First-principles data

At the r2SCAN meta-GGA level, monoclinic YScIn2N4 (P2/m, monoclinic) shows a mean atomic volume of 12.9 A^3/atom. At the SG4 level, Cu3PO4 (P-3m1) shows an electron effective mass m* of 0.81 m₀. At the DFT (PBEsol) level, Th2N2Se (P-3m1) (+2% uniaxial strain along [1-100]) shows a total energy per atom referenced to zero strain of 3.596 meV atom⁻¹ and an axial stress under uniaxial loading (tensile positive) of 2.990 GPa. At the OFR2 level, ZrSi2-type HfGe2 ((001) in-plane biaxial strain of +1.5%) shows a near-Fermi-level density of states (DOS, window half-width ≈ 0.2 eV) of 0.295 states/eV per atom, a total energy per atom referenced to zero strain of 5.856 meV atom⁻¹ and an average in-plane stress (tensile positive) of 2.978 GPa. At the DFT (PBEsol) level, trigonal Ga5AlSb4As2 (P3m1, trigonal) shows a near-Fermi-level density of states (DOS, window half-width ≈ 0.4 eV) of 0.082 states/eV per atom, an isotropic shear modulus μ (Hill approximation) of 29.08 GPa, a VRH Young's modulus of 73.82 GPa, a C11 of 92.54 GPa, a C12 of 33.84 GPa and a C13 of 29.55 GPa. At the WC level, monoclinic Cs2CaCd2Te4 (C2/m, monoclinic) shows a ΔHf of -1.05 eV atom⁻¹. According to MACE-MPA-0 (machine-learned potential), monoclinic RbAgSb2S4 (C2, monoclinic) (constrained to the RbKSb2S4 lattice) (remark: doubtful: a control may not isolate what it is meant to, or may not be quite as described) has a lowest optical-branch frequency at the BZ center (negative for an imaginary mode) of -70.46 cm-1. According to PET-MAD-S 1.6 (machine-learned potential), A15 Nb3Au ((110) in-plane biaxial strain of +0.5%) has a mean atomic volume of 17.9 A^3/atom. When unstrained Nb3Au (Pm-3n) is measured, the volume is 17.56 Å³/atom (diffraction). At the PET-OMat-S (machine-learned potential) level, orthorhombic Cs2Pb2I3Cl2Br (Amm2, orthorhombic) shows a mean atomic volume of 44.2 A^3/atom. According to DFT (PBEsol), NiSi (Pmmn) (remark: without LO-TO splitting) has a top zone-centre optical mode of 417 cm-1. Experiment gives NiSi (Pnma) a highest zone-centre phonon of 398 cm⁻¹ (film, Raman scattering at room temperature). At the MACE-MPA-0 (machine-learned potential) level, trigonal Mo2TaW2N5 (P3m1, trigonal) (remark: without LO-TO splitting) shows a top zone-centre optical mode of 556 cm-1. According to HSE12s+SOC, rhombohedral PdPbF6 (R-3, rhombohedral) ((0001) in-plane biaxial strain of -2%) (remark: doubtful: it relaxed to a cell whose proportions differ from the given one's by over 8%) has a computed energy band gap of 3.66 eV. According to DFT (PBEsol), hexagonal YRhP (P-62m, hexagonal) has a ΔHf of -1.31 eV atom⁻¹. According to HSEsol, hexagonal BaLa (P-6m2, hexagonal) (constrained to the BaSr lattice) has a computed energy band gap of 0.00 eV. At the HSE06+BSE level, thortveitite-type In2Si2O7 shows a refractive index at 589 nm including excitonic effects of 1.867. At the HSE06 hybrid DFT level, CdSnP2 chalcopyrite (shear strain of +6.75% between the [001] and [100] directions) shows a mean nearest-neighbour (NN) spacing of 2.522 Å, a shortest Cd–neighbor distance in the first coordination shell of 2.567 Å and a longest Cd bond length in the first coordination shell of 2.601 Å.